At the DFT-LDA level, HfTiI₅Br (Amm2, No. 38) (2/2 superlattice) (remark: doubtful: the k-mesh, or the interpolation on it, may be too coarse) shows a net magnetic moment μ of 0.06 μB/atom.

According to TPSS, Al₂SeSCl₂ (Pm, No. 6) (remark: doubtful: it includes the strain energy of another functional's geometry) has a ΔEf of -1.25 eV atom⁻¹.

According to r2SCAN meta-GGA, Ag4SiGeS2Te4 (Cm) (2 + 2 superlattice) has a theoretical band gap Eg of 0.32 eV.

At the HSE06+D3(BJ) level, WHfS₄ (Cmm2, No. 35) (remark: doubtful: it includes the strain energy of another functional's geometry) shows a ΔEf of -1.15 eV atom⁻¹.

According to GGA-PBEsol, AgInSeTe (R3m, No. 160) has a ΔEf of -0.22 eV atom⁻¹.

According to HSE06 hybrid DFT, Ni5CuIn2 (R-3m) has a ΔEf of -0.04 eV atom⁻¹.

According to MACE-MPA-0 (machine-learned potential), Ag₂AlGaO₄ (R3̄m, No. 166) (1/1 superlattice) has a volume of 12.0 Å3/atom.

At the MS2 level, Rb₂Pt₃S₄ (Fmmm, No. 69) (remark: doubtful: it includes the strain energy of another functional's geometry) shows a ΔEf of -0.69 eV atom⁻¹.

At the GGA-PBEsol level, ZrNbC (P3m1, No. 156) (1/1 superlattice) shows an average DOS within approximately ±0.4 eV of the Fermi level of 0.789 states/eV per atom.

According to LDA (VWN), Ni₂CuAuSn₈ (P4/mmm, No. 123) (1/1 superlattice) has an average DOS within approximately ±0.4 eV of the Fermi level of 0.443 states/eV per atom.

At the RPA@r²SCAN level, Ni2Zn2Ge (P-3m1) shows a ΔEf of -0.21 eV atom⁻¹.

At the PET-OMat-S (machine-learned potential) level, CoPdPt₆Si₄ (Pm, No. 6) shows a θD from elastic constants of 213.5 K.

According to GGA-PBEsol, Zr₄Co₃Ga (P4/mmm, No. 123) has a ΔEf of -0.36 eV atom⁻¹.

At the SG4 level, Hf2TaWSi2 (Pmn21) (2 + 2 superlattice) shows a ΔEf of -0.79 eV atom⁻¹.

At the GGA-PBEsol level, Hf₄Ir₃Rh₃ (Cmme, No. 67) (2/2 superlattice) shows a ΔEf of -0.75 eV atom⁻¹.

At the BLYP level, Mo₆MgCd (P4̄m2, No. 115) (2/2 superlattice) (remark: doubtful: it includes the strain energy of another functional's geometry) shows a ΔEf of 0.31 eV atom⁻¹.

At the MS-B86bl level, IrGe (Pnma, No. 62) shows a theoretical band gap Eg of 0.00 eV. Measurements on it find a band gap of 0 eV (a metal, no gap).

At the GGA-PBEsol level, LaYMnRh₂ (Pmmm, No. 47) (1/1 superlattice) shows an average DOS within approximately ±0.4 eV of the Fermi level of 0.850 states/eV per atom, a spin polarization ratio near the Fermi energy of -25.67 % and a largest local spin magnetic moment μ_spin of 3.430 μ_B.

According to DD-RSH-CAM, wurtzite CdS (P6₃mc, No. 186) has a theoretical band gap Eg of 2.56 eV. In experiments on it, the band gap is 2.42 eV (hexagonal).

According to r²SCAN+D3(BJ), Ca₂Pd₂Ga (Fdd2, No. 43) has an average DOS within approximately ±0.4 eV of the Fermi level of 0.433 states/eV per atom.

According to GGA-PBEsol, BaSrFeRuO₆ (R3̄m, No. 166) (2/2 superlattice) has a net magnetic moment μ of 0.62 μB/atom.

According to r2SCAN meta-GGA, Ti₃Sb (Cmcm, No. 63) has an average DOS within approximately ±0.4 eV of the Fermi level of 1.034 states/eV per atom.

According to PET-MAD-S 1.6 (machine-learned potential), Zr₂Si (P4/nmm, No. 129) has a Hill-averaged shear modulus GH of 48.02 GPa, a Hill-averaged Young's modulus of 125.7 GPa, an elastic modulus C11 of 133.5 GPa, an elastic modulus C12 of 103.2 GPa, an elastic modulus C13 of 74.78 GPa and an elastic modulus C33 of 226.6 GPa.

At the GGA-PBEsol level, PbSn₂S₂Se (Cmc2₁, No. 36) shows a me* of 0.22 m_e.

At the AM05 level, NaAgCdSeS (P3m1, No. 156) (2/2 superlattice) shows a theoretical band gap Eg of 0.00 eV.

According to MACE-MPA-0 (machine-learned potential), La₄PTeSe₂ (P2/m, No. 10) has a ΔEf of -1.83 eV atom⁻¹.

At the HSE06 hybrid DFT level, Ag2In2SeSTe2 (R3m) (1 + 1 superlattice) shows an average DOS within approximately ±0.4 eV of the Fermi level of 0.191 states/eV per atom.

At the r2SCAN meta-GGA level, Ti₄WRu₃ (P4/mmm, No. 123) shows a unit-cell edge length a of 3.076 Å, a cell length c of 12.50 Å, a calculated density of 9.525 g/cm³, a mean nearest-neighbor separation of 2.667 Å and a mean interatomic distance between titanium and its 8 nearest neighbouring atoms of 2.678 Å.

At the DFT-LDA level, LaCoIn2Bi (P4/mmm) shows a volume of 24.1 Å3/atom.

According to r²SCAN+D3(BJ), ZrSnS₄ (C2/m, No. 12) has a unit-cell edge length a of 13.33 Å, a unit-cell edge length b of 3.654 Å, a cell length c of 6.410 Å, a calculated density of 4.058 g/cm³, a mean nearest-neighbor separation of 2.555 Å and an angle between the a and c axes of the conventional cell of 117.5 °.

According to optB88-vdW, Ti₂CuAl₂ (I4mm, No. 107) (remark: doubtful: it includes the strain energy of another functional's geometry) has a ΔEf of -0.35 eV atom⁻¹.

According to MACE-MPA-0 (machine-learned potential), Cr₂Co₂AlGa (Amm2, No. 38) (1/1 superlattice) has a bulk elastic modulus of 137 GPa.